With DFT (r2SCAN), we obtain for SrGa4O7 [C2/c] a V/N of 14.2 Å³/atom. When SrGa4O7 (C2/c) is measured, the volume is 14.11 Å³/atom (diffraction).

Calculations on KHf3Te6 [P-3m1] with DFT (r2SCAN) yield a V/N of 31.8 Å³/atom.

With DFT (r2SCAN), we obtain for intermetallic La11Ir4In9 [Cmmm, no. 65] a V/N of 27.9 Å³/atom.

Calculations on intermetallic SrMg5In2 [Immm, no. 71] with DFT (r2SCAN) yield a V/N of 26.7 Å³/atom.

Calculations on intermetallic LaNiZn11 [C2/m, no. 12] with DFT (r2SCAN) yield a V/N of 15.3 Å³/atom.

With DFT (r2SCAN), we obtain for KPO2F2 [Pnma, no. 62] a V/N of 15.4 Å³/atom. As measured, KPO2F2 (Pnma) has a volume of 15.87 Å³/atom (diffraction).

Calculations on the zirconium gallium oxide Zr3GaO [Cmcm, no. 63] with DFT (r2SCAN) yield a V/N of 16.9 Å³/atom.

Calculations on the zirconium lead carbide Zr4PbC3 [R-3m, no. 166] with DFT (r2SCAN) yield a V/N of 15.9 Å³/atom.

Calculations on antiperovskite Na3OBr with DFT (r2SCAN) yield a V/N of 18.7 Å³/atom.

Calculations on CuGe12Si16P3 [P1] with DFT (r2SCAN) yield a V/N of 20.7 Å³/atom.

With DFT (r2SCAN), we obtain for Ba3MnTa2O9 [P-3m1] a V/N of 14.0 Å³/atom.

With DFT (r2SCAN), we obtain for La3AsS2 [Immm, no. 71] a V/N of 27.0 Å³/atom.

With DFT (r2SCAN), we obtain for intermetallic Mg16TiAl12 [I-43m, no. 217] a V/N of 19.3 Å³/atom.

Calculations on the scandium vanadium oxide Sc4V2O9 [P-3c1, no. 165] with DFT (r2SCAN) yield a V/N of 11.2 Å³/atom.

With HSE06+D3, we obtain for GeP4S7 [P-3m1, no. 164] a V/N of 17.2 Å³/atom.

With DFT (PBEsol), we obtain for C15 HfV2 [Fd-3m] a V/N of 15.7 Å³/atom. In experiments on HfV2 (Fd-3m), the volume is 16.97 Å³/atom (diffraction).